DFT results

CuAl3 in R-3m, +1.5% biaxial strain in the (11-20) plane, other dimensions held / DFT (PBEsol) (remark: doubtful) / average band velocity magnitude at E_F: 10.29 10⁵ m/s
Hf2ZrTiO8 in Pm, -2.4% uniaxial strain along [001] / DFT (PBEsol) / unit-cell parameter a: 5.766 Å / b lattice parameter: 3.408 Å / c-axis lattice parameter: 7.106 Å / ρ_calc: 7.880 g cm⁻³ / mean nearest-neighbor separation: 2.011 Å / minimum first-shell coordination distance d_min of Zr: 2.015 Å
hexagonal tantalum monocarbide in P6_3/mmc / DFT (PBE) / volume: 13.2 A^3/atom; vs measured: TaC (Fm-3m): volume = 11.04 Å³/atom (diffraction)
InGa2Al3P6 in Cm, -1.6% uniaxial strain along [001] / GFN1-xTB (tight binding) / strain energy per atom: 1.143 meV atom⁻¹ / uniaxial stress (tension positive): -1.006 GPa
indium(III) nitride / DFT-LDA / K_0: 134 GPa; vs measured: bulk modulus = 144 GPa (wurtzite, X-ray diffraction)
cubic LiMg2Pt in Fm-3m / DFT (PBE) / K_0: 72 GPa
tetragonal SrMg2N2 in P4mm, -1.5% strain along the [100] axis, no transverse cell relaxation / AM05 / theoretical E_g: 1.21 eV
tetragonal MoNb in P4/mmm / DFT (PBE) / lowest optical-branch frequency at the BZ center (negative for an imaginary mode): 109.8 cm⁻¹
monoclinic indium metaphosphate in Cc / PBE0@PBE / theoretical E_g: 7.07 eV; vs measured: InP3O9 (phase not stated): band gap = 5.6 eV
rhombohedral ZnWO3 in R-3c, +1% uniaxial deformation along [11-20] / DFT (PBEsol) / volume: 10.5 A^3/atom
AlBAs2 in P3m1 / GW (G0W0 from PBE) (remark: doubtful: the step to a band edge, which was taken from another method's bands, may not hold here) / theoretical E_g^dir: 1.010 eV
rhombohedral SnSTe in R3m / DFT (PBEsol) / theoretical E_g: 0.00 eV